[optB86b-vdW] AlMn2Pb (space group P4/mmm): volume = 16.8 Å3/atom
[HSE06+BSE] Na2ScBiSe2S2 (space group P2/m): lowest direct exciton binding energy = 0.335 eV
[r²SCAN] Cu3SbSe4 (space group Pc): volume = 22.9 Å3/atom [experiment: Cu3SbSe4 (I-42m): volume = 22.59 Å³/atom (diffraction)]
[vdW-DF-C09] Hf2PtSe10Zr2 (space group P3m1): calculated band gap = 0.22 eV
[HSE06+D3] C4H5IN2O (space group P-1), -3% (010) biaxial strain: calculated band gap = 4.64 eV
[r²SCAN] FeCo2Ir2ZnGa2 (space group P4mm): length of lattice vector a = 4.164 Å, lattice parameter c = 5.819 Å, crystal density = 12.56 g/cc, average distance from each atom to its closest neighbor = 2.496 Å
[PET-MAD-S 1.6 (machine-learned potential)] Li2LaYS4 (space group I-4m2): ΔEf = -2.12 eV per atom
[WC] Al5AsInSb5 (space group P3m1): electron band mass = 0.06 m₀
[PET-OMAD-S (machine-learned potential)] MoRh8 (space group I4/mmm), -1% (001) biaxial strain: volume = 13.5 Å3/atom
[r²SCAN] AgDyLa2 (space group I4/mmm): ΔEf = -0.11 eV per atom
[r2SCAN+SOC] Mg6SnSiNF (space group F-43m): volume = 16.4 Å3/atom
[rVV10] C10H8N2S (space group P-1), at 3 GPa: calculated direct band gap = 2.927 eV